CaPd2As2 [I4/mmm], +3% biaxial strain in the (001) plane by GGA-PBEsol (remark: without LO-TO splitting) -> highest optical phonon frequency at Γ 235 cm^-1
InGaSe2, free-standing 2D crystal by PET-MAD-S 1.6+D3(BJ) (machine-learned potential) (remark: without LO-TO splitting) -> highest optical phonon frequency at Γ 271 cm^-1
Ga2NAs [No. 115], +1.12% shear, axes [100] and [001] by GGA-PBEsol (remark: without LO-TO splitting) -> highest optical phonon frequency at Γ 454 cm^-1
Ca3CdO4 [Cmmm], -1.5% uniaxial strain along [100], other dimensions held by PET-OMAD-S (machine-learned potential) (remark: without LO-TO splitting) -> highest optical phonon frequency at Γ 466 cm^-1
CsI [No. 225] by PBE+D3(BJ)+SOC (remark: without LO-TO splitting) -> highest optical phonon frequency at Γ 66 cm^-1; vs expt.: CsI (Pm-3m): highest zone-centre phonon = 63.7 cm⁻¹ (give or take 1.7)
Mg3CTe [Pm-3m], -1.2% biaxial strain in the (001) plane by GGA-PBEsol (remark: without LO-TO splitting) -> highest optical phonon frequency at Γ 554 cm^-1
GaAlPSb [P3m1], +3.38% shear strain between [1-100] and [0001] by MACE-MPA-0 (machine-learned potential) (remark: without LO-TO splitting) -> highest optical phonon frequency at Γ 406 cm^-1
NbSiC2 [No. 156] by GGA-PBE (remark: without LO-TO splitting) -> highest optical phonon frequency at Γ 760 cm^-1
TiZrN2 [P4/mmm], at 8 GPa by PET-MAD-S 1.6 (machine-learned potential) (remark: without LO-TO splitting) -> highest optical phonon frequency at Γ 571 cm^-1
GeSi5 [No. 119], (110) in-plane biaxial strain of -1% by PET-MAD-S 1.6 (machine-learned potential) (remark: without LO-TO splitting) -> highest optical phonon frequency at Γ 505 cm^-1
vacancy-ordered double perovskite Rb2SnCl6 by r²SCAN (remark: without LO-TO splitting) -> highest optical phonon frequency at Γ 308 cm^-1; vs expt.: highest zone-centre phonon = 318.2 cm⁻¹ (single crystal, 295 K, Raman)
ZrTi2CoSi4 [No. 25] by PET-OMat-S (machine-learned potential) (remark: without LO-TO splitting) -> highest optical phonon frequency at Γ 393 cm^-1